In5ScN6 [Cm] was studied in DFT-PBE, where its calculated min. direct gap equals 0.380 eV. A sheet of ScTeCl was studied in DFT-PBE, where its calculated min. direct gap equals 2.125 eV. Within GW (G₀W₀@PBE), AlGa2As3 [I-4m2, #119] (ε_biax = +1% in the (001) plane) is found to have a calculated min. direct gap of 1.237 eV. A sheet of CdCl2 was studied in PBEsol+D3(BJ), where its calculated min. direct gap equals 4.021 eV. In the lab, Al2In3P5 (alloy, P63mc) shows a band gap of 2.23 eV (nanostructure, 300 K, photoluminescence). Al2In3P5 [I-4m2, #119] was studied in DFT-PBEsol, where its calculated min. direct gap equals 1.207 eV. Within DFT-PBE, RbCsGe2Br6 [P4/mmm, #123] (same cell size and shape as CsRbSn2Br6) is found to have a calculated min. direct gap of 1.030 eV. Experiment gives CdTe (F-43m) a band gap of 1.44 eV (cubic, direct). Within DFT-HSE06, cadmium telluride is found to have a calculated min. direct gap of 1.365 eV. Within DFT (LDA), Y2ScGaN4 [R-3m] is found to have a calculated min. direct gap of 1.287 eV.